Calculated properties

intermetallic W₄Mo₃ (R3̄m, No. 166) | DFT-r2SCAN | near-Fermi-level density of states (DOS, window half-width ≈ 0.2 eV) 0.464 states/eV per atom | G_Hill 146.9 GPa | polycrystalline Young's modulus (Hill) 378.8 GPa | C11 489.1 GPa | C12 196.5 GPa | C13 212.8 GPa
intermetallic Ag₅Cu₃ (P2/m, No. 10) | DFT-HSE06 | near-Fermi-level density of states (DOS, window half-width ≈ 0.2 eV) 0.240 states/eV per atom
double perovskite MoFeBa₂O₆ | WC | near-Fermi-level density of states (DOS, window half-width ≈ 0.2 eV) 0.188 states/eV per atom | spin polarization around the Fermi energy -100 % | maximum site-projected spin moment 3.556 μB; vs experiment: ordered moment = 4.1 μB (for Fe, give or take 0.1, at 10 K, by neutron diffraction, on a powder)
intermetallic MoCu₅ (P6̄2m, No. 189), on the lattice of MoNi5 | TM (remark: doubtful: the cell isn't fully relaxed) | near-Fermi-level density of states (DOS, window half-width ≈ 0.2 eV) 0.431 states/eV per atom
intermetallic SmPt₂Zn₂ (P4/mmm, No. 123) | optPBE-vdW | near-Fermi-level density of states (DOS, window half-width ≈ 0.2 eV) 3.496 states/eV per atom | spin polarization around the Fermi energy 90.27 % | maximum site-projected spin moment 5.438 μB
inverse perovskite InLa₃N, +4.5% biaxial strain in the (001) plane | DFT-r2SCAN | near-Fermi-level density of states (DOS, window half-width ≈ 0.2 eV) 0.457 states/eV per atom | E_strained − E_unstrained 44.34 meV atom⁻¹ | average in-plane stress (σxx + σyy)/2 (tensile > 0) 5.422 GPa
CuTlTe2 (I-42d), +3.38% shear strain between [100] and [001] | DFT-PBEsol | near-Fermi-level density of states (DOS, window half-width ≈ 0.2 eV) 0.138 states/eV per atom | E_strained − E_unstrained 2.554 meV atom⁻¹ | shear stress 0.773 GPa
intermetallic AuAg₂Sn₄ (C2/m, No. 12), +3% biaxial strain in the (001) plane, other dimensions held | DFT-PBEsol | near-Fermi-level density of states (DOS, window half-width ≈ 0.2 eV) 0.418 states/eV per atom | E_strained − E_unstrained 19.31 meV atom⁻¹ | average in-plane stress (σxx + σyy)/2 (tensile > 0) 4.141 GPa
NbCoGa (P-62m), on the lattice of NbCoSn | OFR2 | near-Fermi-level density of states (DOS, window half-width ≈ 0.2 eV) 0.851 states/eV per atom
YFe2GeP (I4mm), +2.4% uniaxial strain along [110] | v2-sregTM | near-Fermi-level density of states (DOS, window half-width ≈ 0.2 eV) 0.521 states/eV per atom
intermetallic Ti₃VRu₄ (P4/mmm, No. 123), on the lattice of Ti3VFe4 | DFT-PBEsol | near-Fermi-level density of states (DOS, window half-width ≈ 0.2 eV) 0.492 states/eV per atom
InB₃NP₃ (Pm, No. 6), at 6 GPa | DFT-r2SCAN | near-Fermi-level density of states (DOS, window half-width ≈ 0.2 eV) 0.180 states/eV per atom
Zr₄AsSe₅ (C2/m, No. 12), +1.2% biaxial strain in the (001) plane | DFT-r2SCAN | near-Fermi-level density of states (DOS, window half-width ≈ 0.2 eV) 0.399 states/eV per atom | E_strained − E_unstrained 3.202 meV atom⁻¹ | average in-plane stress (σxx + σyy)/2 (tensile > 0) 1.755 GPa
Ge₃S₄Te₂ (C2/m, No. 12) | rVV10 | near-Fermi-level density of states (DOS, window half-width ≈ 0.2 eV) 0.206 states/eV per atom
gamma-MoC | PBEsol+SOC | near-Fermi-level density of states (DOS, window half-width ≈ 0.2 eV) 0.216 states/eV per atom
intermetallic Sc₄Ru₂NiGa (R3̄m, No. 166) | DFT (LDA) | near-Fermi-level density of states (DOS, window half-width ≈ 0.2 eV) 0.534 states/eV per atom
Hf₂SnS₂Se₄ (P3m1, No. 156), on the lattice of SnPt2S2Se4 | rev-vdW-DF2 | near-Fermi-level density of states (DOS, window half-width ≈ 0.2 eV) 0.090 states/eV per atom
iridium aluminum germanide Ir₄Al₅Ge (Cmmm, No. 65) | LAK | near-Fermi-level density of states (DOS, window half-width ≈ 0.2 eV) 0.465 states/eV per atom
intermetallic Ta₅Cr₂ (R3̄m, No. 166), +1.5% biaxial strain in the (0001) plane | DFT (LDA) | near-Fermi-level density of states (DOS, window half-width ≈ 0.2 eV) 1.073 states/eV per atom
intermetallic NbNi₂Al₅ (I4/mmm, No. 139) | DFT-PBEsol | near-Fermi-level density of states (DOS, window half-width ≈ 0.2 eV) 0.298 states/eV per atom | G_Hill 91.53 GPa | polycrystalline Young's modulus (Hill) 227.0 GPa | C11 263.3 GPa | C12 71.59 GPa | C13 100.7 GPa
Sn₂TiS₂Te₂Se₂ (C2/m, No. 12), -3% biaxial strain in the (100) plane | rev-vdW-DF2 | near-Fermi-level density of states (DOS, window half-width ≈ 0.2 eV) 0.410 states/eV per atom | average in-plane stress (σxx + σyy)/2 (tensile > 0) -2.084 GPa
magnesium nickel silicide Mg₂Ni₂Si₃ (C2/m, No. 12), +1% uniaxial strain along [100] | DFT-r2SCAN | near-Fermi-level density of states (DOS, window half-width ≈ 0.2 eV) 0.281 states/eV per atom | E_strained − E_unstrained 0.748 meV atom⁻¹ | uniaxial stress (+ tensile, − compressive) 1.790 GPa
intermetallic Cr₂Ru₃Sn (P4/mmm, No. 123) | optB88-vdW | near-Fermi-level density of states (DOS, window half-width ≈ 0.2 eV) 1.045 states/eV per atom | spin polarization around the Fermi energy 42.61 % | maximum site-projected spin moment 1.584 μB
intermetallic AuSnBi (I4mm, No. 107) | rVV10 | near-Fermi-level density of states (DOS, window half-width ≈ 0.2 eV) 0.391 states/eV per atom | average vF 8.741 10⁵ m/s
lithium calcium silver phosphide Li₂CaAg₂P₂ (R3̄m, No. 166) | WC | near-Fermi-level density of states (DOS, window half-width ≈ 0.2 eV) 0.104 states/eV per atom
lanthanum tin oxide La₄Sn₂O (I4/mmm, No. 139) | vdW-DF (remark: doubtful: the average over energy may be far from the value at the Fermi level itself, and can even change the other way) | near-Fermi-level density of states (DOS, window half-width ≈ 0.2 eV) 1.230 states/eV per atom
Hf₂MoSe₃Te₃ (P3m1, No. 156) | vdW-DF-cx | near-Fermi-level density of states (DOS, window half-width ≈ 0.2 eV) 0.294 states/eV per atom
lanthanum cobalt bismuth antimonide La₄CoBiSb (Amm2, No. 38), +1.5% uniaxial strain along [100] | DFT-r2SCAN | near-Fermi-level density of states (DOS, window half-width ≈ 0.2 eV) 0.664 states/eV per atom | E_strained − E_unstrained 2.164 meV atom⁻¹ | uniaxial stress (+ tensile, − compressive) 1.400 GPa
intermetallic Rh₂CuAl₃ (P4/mmm, No. 123) | SCAN | near-Fermi-level density of states (DOS, window half-width ≈ 0.2 eV) 0.225 states/eV per atom
yttrium hafnium nitride Y₃HfN₄ (Cmmm, No. 65) | MS-PBEl | near-Fermi-level density of states (DOS, window half-width ≈ 0.2 eV) 0.138 states/eV per atom
strontium yttrium selenide SrY₄Se₅ (R3̄m, No. 166) | DFT-PBEsol | near-Fermi-level density of states (DOS, window half-width ≈ 0.2 eV) 0.387 states/eV per atom
intermetallic LaZn₂In (Cmcm, No. 63) | DFT-r2SCAN | near-Fermi-level density of states (DOS, window half-width ≈ 0.2 eV) 0.334 states/eV per atom